Crystal & Space group & System & Functional & Result & experiment \\
\hline
orthorhombic zinc tantalate & - & - & r2SCAN with the gap of HSE06, with independent particles & max. principal RI (λ = 532 nm) 2.25 & - \\
AgMg2AlS4 & Cmmm & - & r2SCAN+rVV10 & volume 17.3 Å^3/atom & - \\
LiGa2AsTe2 & I-4m2 & - & r²SCAN & ε∞ (r2SCAN) 8.02 & - \\
Mg2CdSb6 & I4122 & - & HSE06 & theoretical minimum vertical gap between the valence and conduction bands 0.68 eV & - \\
MgSc(CN2)N & P21/m & - & r²SCAN & volume 11.1 Å^3/atom & - \\
pyrargyrite silver thioantimonite & - & - & r2SCAN+rVV10 & shear elastic modulus 6 GPa; modulus of elasticity 18 GPa & - \\
InSi2P & Pmn21 & - & r2SCANh & formation energy from the elements -0.16 eV per atom & - \\
Ti4Ag3 & I4/mmm & start: r²SCAN & G0W0 from r2SCAN & hot-electron lifetime at 2 eV (G0W0) 3.7 fs; G0W0 electron inelastic mean free path at 2 eV 1.2 nm; hot-hole lifetime at 2 eV (G0W0) 4.4 fs; hot-hole inelastic mean free path λh at 2 eV from one-shot GW 1.5 nm; G0W0 electron inelastic mean free path at 5 eV 0.6 nm & - \\
cinnabar-type mercury(II) oxide & - & - & HSE06 with spin-orbit coupling & fraction of the CBM spin texture along a single axis (HSE06) 74 %; HSE06 spin-splitting energy ΔE at the CBM 12 meV; HSE06 band gap including spin-orbit coupling 2.53 eV; valence-band-edge spin splitting calculated with HSE06 64 meV; HSE06 linear spin-splitting constant α_CBM 0.23 eV Å; HSE06 overall share of conduction-band-edge spins along a single axis 74 % & HgO (montroydite, Pnma): band gap = 1.9 eV \\
LiCo4InO8 & F-43m & temperature: 300, mass of: In, mass: 69.7 & Boltzmann equation in PET-MAD, on a structure that the potential relaxed and DFT didn't, with In's mass set to 69.7 & wave-like tunneling fraction of κL at room temperature from the Boltzmann transport equation with a machine learning potential and one element's atomic mass altered 1.36 %; Γ_4ph/Γ_total of heat-carrying modes (300 K, MLIP-based BTE, modified mass for one element) 3.4 %; phonon MFP at 50% κL accumulation at room temperature from the MLIP-based BTE with the atomic mass of one element modified 112.0 nm; κ_lat(300 K) along the a axis from the BTE with MLIP force constants and mass substitution on one element 33.52 W/(m·K); MLIP-based phonon thermal conductivity in the b direction at room temperature from Boltzmann transport theory with one element's mass artificially altered 33.52 W/(m·K); c-axis lattice thermal conductivity κl at room temperature from Boltzmann transport with a machine-learning force field (MLFF) and a modified mass for one atomic species 33.52 W/(m·K) & - \\
Sc2AsS & P4/mmm & - & r²SCAN & formation energy from the elements -1.88 eV per atom & - \\
GeV2O4 & Fd-3m & - & r2SCAN+U & density ρ 5.29 g/cm3; signed distance to the hull of all other phases (positive above) 76 meV per atom & - \\
Li7MgCu4Ge4 & P-43m & - & PBEsol & net magnetic moment μ 0.00 μ_B/atom & - \\
CaAlO(BO3) & P63 & - & r²SCAN & volume 15.8 Å^3/atom & CaAlO(BO3) (Ccc2): volume = 12.89 Å³/atom (diffraction) \\
RuAsP3 & Pc & - & r2SCAN+rVV10 & incompressibility 152 GPa & - \\
SrCaHgSn & P4/nmm & - & r²SCAN & density ρ 6.17 g/cm3; E_coh per atom 2.64 eV per atom & - \\
W4Al3B4 & P42/nmc & - & r2SCAN+rVV10, with independent particles & extinction coefficient k of the film at 193 nm 2.54; film n at 193 nm 2.48; thickness needed to block 193 nm light to OD 3 40 nm & - \\
NiSiSe & Pca21 & - & r2SCAN+rVV10 & volume 15.2 Å^3/atom & - \\
Se8S & C2 & wavelength: 580, thickness: 500, diameter: 5, bias: 0, gap: HSE06, bands: semilocal & a photodiode's simulation (drift-diffusion, with HSE06's gap and AMSET on r2SCAN's bands) & saturation photocurrent density 5565.4 A/cm² & - \\
CsIn2SbAs & Pnma & (100) surface & r2SCAN+rVV10 & γ_surf 0.43 J/m^2 & - \\
TiNb2 & P-3m1 & - & phonons alone in r2SCAN, at 300 K & electronic mean free path ℓ at room temperature calculated with r²SCAN 1.6 nm & - \\
TaReNiB2 (110) surface & Imm2 & non-spin-polarized & PBEsol & γ_surf 3.42 J/m^2 & - \\
Al2(CN2)3 & R-3c & - & HSE06 & theoretical band-gap energy 4.18 eV & - \\
Ag3Mg2In3S8 & R-3m & - & r²SCAN & shear elastic modulus 33 GPa; modulus of elasticity 87 GPa & - \\
BaYInWO6 & R3m & - & HSE06 & theoretical band-gap energy 2.01 eV & - \\
Mg6BeB2 & P31m & - & PBEsol & density ρ 1.91 g/cm3; signed distance to the hull of all other phases (positive above) 114 meV per atom; density of states at the Fermi energy 0.32 per eV per atom & - \\
Co2AlRh3S8 & R-3m & - & r2SCAN+rVV10 & volume 16.9 Å^3/atom & - \\
Cs3CuSn4 & Pmmn & temperature: 300 & HSE06 & component of the lattice thermal conductivity tensor along c at room temperature (DFT-HSE06, BTE) 0.62 W/(m·K) & - \\
Ba2CeTcO6 & Fm-3m & - & PBEsol & density ρ 6.81 g/cm3; signed distance to the hull of all other phases (positive above) 6 meV per atom & - \\
In4S3 & Pnnm & temperature: 300 & Boltzmann equation in r2SCAN & κl,avg (300 K, phonon BTE, r2SCAN) 0.70 W/(m·K); mean ratio of phonon line width to phonon frequency at room temperature (DFT-BTE, r2SCAN) 4.83 %; coherence fraction κC/(κP + κC) at room temperature from r2SCAN BTE calculations 21.13 % & - \\
TiV2O7 & Pa-3 & - & r2SCAN+U+rVV10 & minimum optical vibrational frequency 62 cm^-1; highest Γ-point phonon frequency including LO–TO splitting 1056 cm^-1; negative-permittivity bandwidth in the 770–1250 cm⁻¹ range 248 cm^-1 & - \\
Be3AlAsTe3 (230) surface & Pmn21 & - & r²SCAN & γ_surf 0.39 J/m^2 & - \\